First-principles data

Calculations on Ni₃Ta₂ (P4/nmm) ((001)-plane biaxial strain: +1%) with EAM (force field) (remark: doubtful: it relaxed to a cell whose proportions differ from the given one's by over 8%) yield a volume of 13.4 Å³/atom. Calculations on Ti2Sn3S5Se5 (Cm) (+4.5% biaxial strain in the (001) plane) with rev-vdW-DF2 yield a volume of 24.1 Å³/atom. Calculations on Ga₂In₄Se₃Te₃ (P3m1) (pressure: 8 GPa) with r²SCAN+D3(BJ) yield a volume of 25.9 Å³/atom. Experiment gives FeSi2Ti (Pbam) a volume of 13.05 Å³/atom (diffraction). Calculations on FeSi₂Ti (Fm-3m) with PET-OMat-S (machine-learned potential) yield a volume of 12.8 Å³/atom. With rev-vdW-DF2, we obtain for S₂Se₂SnZr (C2/m) a volume of 24.5 Å³/atom. Calculations on methane (I-43m) (pressure: 0.5 GPa) with rVV10 (remark: doubtful: two programs disagree under rVV10) yield a volume of 8.3 Å³/atom. With PET-MAD-S 1.6 (machine-learned potential), we obtain for Cd2AuGaSe4 (I-42m) a volume of 26.6 Å³/atom. Experiment gives SnTe (Fm-3m) at ambient pressure a volume of 31.45 Å³/atom (diffraction). With WC, we obtain for B2 tin monotelluride (pressure: 4 GPa) a volume of 26.0 Å³/atom.